Simulation summary

At the HSE06 hybrid DFT level, orthorhombic LaNi12B6 in Cmc2_1 shows an E_form of -0.34 eV per atom. At the PBE+D3 level, B2 ErAu shows a mean atomic volume of 21.9 Å3/atom. Measurements on ErAu (Pm-3m) find a volume of 21.94 Å³/atom (diffraction). According to rVV10, tetragonal InPS4 in I-4 has an E_form of -0.38 eV per atom. At the BLYP level, orthorhombic YbCl2 (ytterbium dichloride) in Pbca shows an E_form of -2.33 eV per atom. In the lab, it shows a formation enthalpy of -191.1 kcal/mol, or -2.762 eV/atom (298 K). According to r2SCAN meta-GGA, orthorhombic Rb4Ge(P2Se6)2 in Pca2_1 has an E_coh of 3.08 eV per atom. At the an optimally tuned hybrid with spin-orbit coupling level, tetragonal Zn3P2S8 in P-4n2 (single point on the r2SCAN geometry) shows a theoretical band gap of 4.13 eV. Experimentally, it has a band gap of 3.12 eV (optical). According to revPBE+D3, Cu2CoSnS4 in I-42m (remark: D3 may have made this false) has an E_form of -0.32 eV per atom. According to revPBE, tetragonal KO2 in I4/mmm has an a-axis length of 4.088 Å and a unit-cell parameter c of 6.989 Å. In experiments on it, a = 4.034, c = 6.699 Å (α). At the r2SCANh level, hexagonal TaFe2 in P6_3/mmc shows a mean atomic volume of 13.8 Å3/atom. According to rVV10, cubic CeB6 (cerium hexaboride) in Pm-3m has a magnetization M of 0.00 μB per atom. At the BEEF-vdW level, trigonal Pd3P2S8 (palladium thiophosphate) in P-3m1 shows a mean atomic volume of 26.2 Å3/atom. In experiments on Pd3P2S8 (P-3m1), the volume is 22.54 Å³/atom (diffraction). At the B3LYP level, monoclinic Ag2In2GeSe6 in Cc shows an E_form of -0.49 eV per atom.